First-principles data

r2SCAN+SOC run on NiPd3Ge4 (Pm), Sn on the Ge site (next to 2 Ge, 2 Ni and 4 Pd), 1 in 16 finished: density of states within about 0.4 eV of the Fermi level = 0.287 states/eV per atom
v2-sregTM run on CaGe2P2 (R-3m) finished: density of states within about 0.4 eV of the Fermi level = 0.111 states/eV per atom
r2SCAN+SOC run on Sc6AlSn (P4/mmm), neutral Al-on-Sn antisite, 32-atom cell finished: density of states within about 0.4 eV of the Fermi level = 1.389 states/eV per atom
r²SCAN run on Y7LuAsP3Te4 (C2/m), far pair finished: density of states within about 0.4 eV of the Fermi level = 0.344 states/eV per atom
PBEsol run on NbHf2TiO8 (Pmm2) finished: density of states within about 0.4 eV of the Fermi level = 0.147 states/eV per atom
PBEsol run on B8 AlAs, Nb on the Al site, 1 in 36 (remark: doubtful) finished: density of states within about 0.4 eV of the Fermi level = 0.256 states/eV per atom
r²SCAN run on WRu3Ge2 (P4/mmm) finished: density of states within about 0.4 eV of the Fermi level = 0.455 states/eV per atom
vdW-DF-cx run on Al2NiRu2Ti (P4mm), Hf on the Ti site, 1 in 4 finished: density of states within about 0.4 eV of the Fermi level = 0.421 states/eV per atom
r²SCAN run on Ru7Ta6 (R-3m) finished: density of states within about 0.4 eV of the Fermi level = 1.100 states/eV per atom
HISS run on Ta5BaO8 (P4/m), neutral vacancy on the O sublattice (site 2 of 2), 28-atom cell finished: density of states within about 0.4 eV of the Fermi level = 0.125 states/eV per atom
r2SCAN+SOC run on Mo6WNb (P4/mmm), neutral Mo antisite on the Nb site, 32-atom cell finished: density of states within about 0.4 eV of the Fermi level = 0.498 states/eV per atom
PBEsol run on YB (Cmcm) finished: density of states within about 0.4 eV of the Fermi level = 0.668 states/eV per atom
BLYP run on Au2Pt (I4/mmm) finished: density of states within about 0.4 eV of the Fermi level = 0.455 states/eV per atom
HSE06 run on TiNb3Co7Cu (Cm) finished: density of states within about 0.4 eV of the Fermi level = 0.739 states/eV per atom
r²SCAN run on Ni3Zn3Ga (R-3m), Hg substituting for Ga, 1 in 4 finished: density of states within about 0.4 eV of the Fermi level = 0.426 states/eV per atom
HSEsol run on CdO (Fm-3m), Na on the Cd site, 12.5% Na finished: density of states within about 0.4 eV of the Fermi level = 0.404 states/eV per atom
r²SCAN run on Pt12ScMg3 (P4/mmm) finished: density of states within about 0.4 eV of the Fermi level = 0.728 states/eV per atom
PBEsol run on Pt9Mn2Hf (P4/mmm), Ag on the Pt site (site 4 of 4), 11.1% Ag finished: density of states within about 0.4 eV of the Fermi level = 0.586 states/eV per atom, spin polarisation near the Fermi level = 36.11 %, net spin moment of the cell = 8.461 μB, largest spin moment on one atom = 3.869 μB
r²SCAN run on Pt2PdAu9 (P4/mmm) finished: density of states within about 0.4 eV of the Fermi level = 0.389 states/eV per atom
r²SCAN run on Sn2InMg7 (I4/mmm) finished: density of states within about 0.4 eV of the Fermi level = 0.216 states/eV per atom
PBEsol+SOC run on AlB2-type MnB2 finished: density of states within about 0.4 eV of the Fermi level = 0.267 states/eV per atom, largest spin moment on one atom = 2.386 μB, largest orbital moment on one atom, in size = 0.007 μB [measured: ordered moment 2.6 μB (powder, for Mn, neutron diffraction)]
r²SCAN run on Pt4GaSi (P4/mmm), Zn substituting for Ga, 1 in 4 finished: density of states within about 0.4 eV of the Fermi level = 0.207 states/eV per atom
LDA run on Pt7Mg (Fm-3m), Pd on the Pt site (next to 12 Pt), 1 in 28 finished: density of states within about 0.4 eV of the Fermi level = 1.037 states/eV per atom
PBEsol run on Ca2MgPt4Ge3 (C222) (remark: doubtful: the cells may differ in a second way, such as a distortion that only some of them made, so their differences needn't come from the stated change) finished: density of states within about 0.4 eV of the Fermi level = 0.511 states/eV per atom